Calculated properties

SrBaPb2S6 (I-42m) / LDA / volume 27.3 Å³ per atom
HgZn7Te8 (Pm), biaxial ε∥ = +1.5%, (010) plane / Stillinger-Weber (force field) / volume 29.4 Å³ per atom
Li2AuGe (F-43m), -0.8% uniaxial strain along [001] / RPBE / density of states within about 0.2 eV of the Fermi level 0.255 states/eV per atom / mean Fermi velocity 9.755 10⁵ m/s
SiGe (Pmma), +3% biaxial strain parallel to (010), zero out-of-plane strain / MACE-MPA-0 (machine-learned potential) / lowest optical phonon at the zone centre (negative if imaginary) 108.2 cm⁻¹
KVAl10O17 (Cm) / PBE+U / largest spin moment on one atom 1.890 μB
Ge3TiO8 (Immm), on the lattice of Ge3SiO8 / PBEsol (remark: doubtful) / theoretical band gap 1.89 eV
zincblende mercury selenide, biaxial ε∥ = +1.2%, (111) plane / MACE-MPA-0 (machine-learned potential) / energy relative to the unstrained cell 2.074 meV/atom / mean in-plane stress, positive in tension 0.889 GPa
Cd4SSeTe2 (Pm), +3% biaxial strain parallel to (001), zero out-of-plane strain / PBEsol / energy relative to the unstrained cell 16.31 meV/atom / mean in-plane stress, positive in tension 2.707 GPa
Co3Cu3Sn2 (Pmm2), +2.4% uniaxial strain along [100], other dimensions held / PBEsol / density of states within about 0.2 eV of the Fermi level 0.986 states/eV per atom / spin polarisation near the Fermi level -49.93 % / largest spin moment on one atom 1.092 μB / energy relative to the unstrained cell 5.563 meV/atom / uniaxial stress, positive in tension 5.505 GPa
cadmium metastannate (CdSnO3) (R32) / r2SCAN / theoretical band gap 1.12 eV [measured: CdSnO3 (Pnma): band gap 3.0 eV (powder)]
Ag4Rh2HgSi (R3m) / r2SCAN (remark: doubtful: it includes the strain energy of another functional's geometry) / formation energy 0.07 eV per atom
orthorhombic iron ditelluride, -3% [010] uniaxial strain / PBEsol / density of states within about 0.2 eV of the Fermi level 0.129 states/eV per atom
Ag2KInF6 (Fm-3m) / r2SCAN (remark: doubtful) / hole mass (harmonic mean over directions) 4.543 m_e
In4N3As (Amm2), +1% biaxial strain in the (010) plane / PBE / volume 19.3 Å³ per atom
Co3PdFe2 (P3m1) / revPBE / formation energy 0.08 eV per atom
GeSi7 (P-43m), -2% [111] uniaxial strain / GFN1-xTB (tight binding) (remark: without LO-TO splitting) / highest zone-center phonon frequency 454 cm⁻¹
rutile TiO2 (P42/mnm), +3% biaxial strain in the (110) plane, other dimensions held / LDA / theoretical smallest direct gap 1.734 eV [measured: unstrained TiO2 (rutile, P42/mnm): smallest direct gap 3.2 eV]
Sc2SnHfO6 (R-3), at p = 3 GPa / r2SCAN / volume 13.7 Å³ per atom
SnGe11 (P3m1) / PBE / lattice constant a 4.117 Å / lattice constant c 20.36 Å / density 5.098 g/cm³ / mean distance to the nearest neighbour 2.517 Å
Ca3AsTaO7 (I4mm) / BLYP / theoretical band gap 0.00 eV
ScFe3Mn3Sn6 (P6mm) / SevenNet-0 (machine-learned potential) (remark: without LO-TO splitting) / highest zone-center phonon frequency 249 cm⁻¹
TaWMo (Fmm2), -1.5% [100] uniaxial strain / PBE / lattice constant a 3.163 Å / lattice constant b 4.611 Å / lattice constant c 13.60 Å / density 15.42 g/cm³ / mean distance to the nearest neighbour 2.734 Å / shortest distance from Mo to its first shell of neighbours 2.709 Å
Cs4TiSnCl12 (P4/mmm), at 1 GPa / CHGNet 0.3.0 (machine-learned potential) / volume 30.7 Å³ per atom
molybdenum monoboride (MoB) (Cmcm), keeping the NiB lattice / PBE / theoretical band gap 0.00 eV [measured: unstrained MoB (phase not stated): band gap 0 eV (a metal, no gap)]